Calculated properties

| compound | symmetry | system | theory | remark | highest phonon wavenumber at q = 0 (without LO–TO splitting) [1/cm] | experiment |
|---|---|---|---|---|---|---|
| AlLiS2O8 | C2/m, No. 12 | - | SevenNet-0+D3(BJ) (machine-learned potential) | without LO-TO splitting | 1263 | - |
| ScGd3O | Pm-3m, No. 221 | at 1.5 GPa | PBEsol | not the ground state; without LO-TO splitting | 339 | - |
| Ag2SrS2 | I41/amd, No. 141 | -2% uniaxial strain along [110] | r2SCAN | without LO-TO splitting | 338 | - |
| HfAgPtPd | Pmmm | - | PBEsol | without LO-TO splitting | 194 | - |
| SnV2 | I4/mmm, No. 139 | +2% biaxial strain in the (100) plane | HSE06 | without LO-TO splitting | 307 | - |
| pyrite-type TiO2 | Pa-3 | - | GFN1-xTB (tight binding) | without LO-TO splitting | 575 | TiO2 (rutile, P42/mnm): highest zone-centre phonon 826 cm⁻¹ (Raman) |
| CuYBaS3 | Cmcm, No. 63 | +2.25% shear strain between [001] and [010] | r2SCAN | without LO-TO splitting | 318 | - |
| Cd2Si2P3Sb | C2, No. 5 | - | r2SCAN | without LO-TO splitting | 465 | - |
| SrRbCO3F | P-6m2, No. 187 | - | r2SCAN | without LO-TO splitting | 1445 | - |
| PbGe3 | R-3m, No. 166 | - | PBEsol | without LO-TO splitting | 256 | - |
| copper monoxide (CuO) | P42/mmc, No. 131 | +4.5% biaxial strain in the (100) plane, other dimensions held | PBEsol | without LO-TO splitting | 443 | unstrained CuO (monoclinic (tenorite), C2/c): highest zone-centre phonon 625 cm⁻¹ (powder, 300 K, Raman spectroscopy) |
| Lu2ZrRh | P4/mmm | - | PET-OMat-S (machine-learned potential) | without LO-TO splitting | 133 | - |
| ScNbO4 | P2/c | on the lattice of AlNbO4 | PBEsol | without LO-TO splitting | 883 | - |
| MoTi3 | Amm2, No. 38 | - | PET-OMat-S (machine-learned potential) | without LO-TO splitting | 211 | - |
| Au3Zr2Mg | P4/mmm, No. 123 | - | HSE06 | without LO-TO splitting | 226 | - |
| CrTi4 | I4/m, No. 87 | -1.5% biaxial strain in the (001) plane | r2SCAN | without LO-TO splitting | 281 | - |
| Hg5SSeTe3 | R3m, No. 160 | +1% uniaxial strain along [0001] | Stillinger-Weber (force field) | without LO-TO splitting | 319 | - |
| AlGa4P4As | I-4m2, No. 119 | - | PBEsol | without LO-TO splitting | 448 | - |
| Al5N2PAs2 | Cm, No. 8 | - | r2SCAN | without LO-TO splitting | 645 | - |
| GST-124 (GeSb2Te4) | R3m, No. 160 | - | LDA | without LO-TO splitting | 185 | GeSb2Te4 (alloy, R-3m): highest zone-centre phonon 172.5 cm⁻¹ (film, Raman scattering at 633 nm) |
| InScS2 | P63/mmc, No. 194 | -1.5% biaxial strain in the (0001) plane | PET-OMAD-S (machine-learned potential) | without LO-TO splitting | 360 | - |
| CoRuTa | P63/mmc, No. 194 | -1.5% uniaxial strain along [0001] | MACE-MPA-0 (machine-learned potential) | without LO-TO splitting | 233 | - |
| RhV | Cmmm, No. 65 | +3% biaxial strain in the (100) plane | PBEsol | without LO-TO splitting | 318 | - |
| sodium nickel dioxide (NaNiO2) | P21/c, No. 14 | +3% shear strain between [100] and [010] | r2SCAN | without LO-TO splitting | 585 | - |